Simulation summary

| compound | space group | case | functional | remark | net spin moment [Bohr magnetons per atom] | measured |
|---|---|---|---|---|---|---|
| Fe2Ni | Immm | +2% biaxial strain in the (010) plane | BEEF-vdW | - | 1.96 | - |
| Pd3NiCu2 | No. 123 | - | PBEsol+SOC | - | 0.22 | - |
| CoPt3 | Pm-3m | +0.75% uniaxial strain along [110] | PBEsol | doubtful | 0.71 | unstrained Co0.25Pt0.75 (Pm-3m): saturation moment per atom = 0.7 μB |
| Co9AgCu2 | P-1 | -1.5% biaxial strain in the (001) plane | r2SCAN | - | 1.39 | - |